## CuBe (Pm-3m)
r²SCAN results
length of lattice vector a: 2.672 Å
observed: a = 2.7 Å (CsCl type, 298 K)

## perovskite-phase SrZrO<sub>3</sub> with 1 zinc and 2 tantalum co-substituted for zirconium in every 8 formula units, lowest-energy config. found, stress = 0, SG P-1, pseudocubic a ≤ b ≤ c
r2SCAN+rVV10 results
remark: not checked against measurements
length of lattice vector a: 4.053 Å
unit-cell edge length b: 4.063 Å
c-axis lattice constant: 4.070 Å
V/Z: 67.02 Å3
mean bridging-anion bond angle between neighbouring octahedra: 158.2 deg
max(abs(α − 90°), abs(β − 90°), abs(γ − 90°)): 0.2 deg

## rock salt AlN with Zn on 12.5% of the cation sites and Sn on 12.5% of the cation sites, stress-free, one quasi-random Al36Zn6Sn6N48 cell
LDA results
remark: not checked against measurements
unit-cell dimension a: 4.129 Å

## rock-salt ZnO co-doped with 25 at.% Li and 25 at.% Ga (cation basis), cell and ions relaxed to zero stress, single Zn<sub>24</sub>Li<sub>12</sub>Ga<sub>12</sub>O<sub>48</sub> SQS cell
LDA results
remark: not checked against measurements
unit-cell dimension a: 4.157 Å

## RhSi (P2<sub>1</sub>3, No. 198), B20-type structure
RPBE results
length of lattice vector a: 4.739 Å
observed: a = 4.676 Å (powder)

## cation-deficient rocksalt ZnO with 2.08% Ce and 2.08% compensating vacancies on the cation sublattice, cell and ions relaxed to zero stress, single Zn<sub>46</sub>CeO<sub>48</sub> SQS cell
r2SCAN+rVV10 results
remark: not checked against measurements
unit-cell dimension a: 4.271 Å

## polar orthorhombic HfO<sub>2</sub> (space group Pca2_1) with 3.12% of the cations replaced by Mg and 3.12% by W, cell and ions relaxed to zero stress, single Hf<sub>30</sub>MgWO<sub>64</sub> SQS cell
r²SCAN results
remark: not checked against measurements
unit-cell dimension a: 5.244 Å
cell parameter b: 5.022 Å
c-axis lattice parameter: 5.055 Å

## perovskite BaZrO3 with 1 Y for Zr and 1 interstitial H in 8 formula units, lowest arrangement found, stress-free, space group P1, pseudocubic axes a ≤ b ≤ c
r2SCAN+rVV10 results
remark: not checked against measurements
length of lattice vector a: 4.194 Å
unit-cell edge length b: 4.224 Å
c-axis lattice constant: 4.238 Å
V/Z: 75.08 Å3
mean bridging-anion bond angle between neighbouring octahedra: 170.4 deg
max(abs(α − 90°), abs(β − 90°), abs(γ − 90°)): 0.2 deg